Computed values

BeZn3S4 in P-43m, no. 215 by PBEsol → theoretical energy gap 2.77 eV
GdVO4 in P4/nbm, -3% uniaxial strain along [110], other dimensions held by MGGAC → theoretical energy gap 2.63 eV
InGa3P4 in Pm, no. 6, under 3 GPa pressure by PBE0 → theoretical energy gap 2.62 eV
CuZrSn in P6_3mc, no. 186 by HISS → theoretical energy gap 0.00 eV
Hf4TiS6Se4 in P3m1, -0.5% uniaxial strain along [1-100] by CAM-B3LYP → theoretical energy gap 3.39 eV
Cd2Sc3InO8 in R-3m by r2SCAN → theoretical energy gap 3.01 eV
SrLaAu2Ga2 in P-3m1, no. 164 by r2SCAN → theoretical energy gap 0.00 eV
SrCaRh4Sn4 in Cmmm, no. 65, ε_[001] = -1.5%, uniaxial by HSE12s → theoretical energy gap 0.00 eV
Sr3Fe2O5 in Immm, no. 71, under 6 GPa pressure by vdW-DF-C09 → theoretical energy gap 0.00 eV
LaRu2BGe2 in P4/mmm, no. 123 by r2SCAN → theoretical energy gap 0.00 eV
ZnSe in R3m, no. 160, -1% (0001) biaxial strain by PBEsol → theoretical energy gap 1.27 eV [experimental value: unstrained ZnSe (F-43m): band gap 2.7 eV (bulk)]
Li3NbO4 in I-42m, no. 121 by AM05 → theoretical energy gap 5.27 eV
alpha-V2O5, +4.5% [010] uniaxial strain, lateral dimensions fixed by HSE06 (remark: doubtful: it relaxed to a cell whose proportions differ from the given one's by over 8%) → theoretical energy gap 3.75 eV [experimental value: unstrained V2O5 (Pmmn): band gap 2.23 eV]
Zr6HfAl in P-6m2, no. 187 by HSE06 → theoretical energy gap 0.00 eV
Si2GeSn in Cm, no. 8, -1.5% [010] uniaxial strain, lateral dimensions fixed by PBEsol → theoretical energy gap 0.00 eV
BaSiTeO6 in P-6c2, no. 188 by DD-r2SCANH → theoretical energy gap 6.86 eV
BeCd2S3 in Cmc2_1, no. 36 by HSE06 → theoretical energy gap 3.12 eV
TlGaSSe in R3m, no. 160 by HSE06+D3(BJ) → theoretical energy gap 0.77 eV
M-type LuTaO4 in C2/c, -1.5% uniaxial strain along [001], other dimensions held by vdW-DF-cx → theoretical energy gap 4.04 eV
GeSnSe2 in C2/m by PBEsol → theoretical energy gap 0.00 eV
CaYbCo4Ge4 in Cmmm, no. 65 by HSE06 → theoretical energy gap 0.00 eV
NbCu3 in Pm-3m, no. 221 by WC → theoretical energy gap 0.00 eV
CdSiP2 in I-42d by r2SCAN0 → theoretical energy gap 2.80 eV [experimental value: band gap 2.2 eV]
ScLiTe2 in R3m by HSE06 → theoretical energy gap 1.44 eV
WMo2Si6 in C222, no. 21 by HSE12 → theoretical energy gap 0.60 eV
Nb4Mo in I4/m, no. 87, +0.5% (001) biaxial strain by HSEsol → theoretical energy gap 0.00 eV
SrMg2P2 in P-3m1, no. 164 by PBEsol → theoretical energy gap 1.33 eV
Ag2Zn in I4/mmm, no. 139 by HSE06 → theoretical energy gap 0.00 eV
Sc2GaAlN4 in P4/mmm, at 1.5 GPa by HSE06 → theoretical energy gap 1.58 eV
Ca2NI in P6_3/mmc, no. 194, under 0.5 GPa pressure by HSE06 → theoretical energy gap 3.43 eV
In3O4I in P4/mmm, on the lattice of Bi3O4I by OFR2 → theoretical energy gap 0.00 eV
SrRh2P2 in P3_221, no. 154 by HSE12s → theoretical energy gap 0.49 eV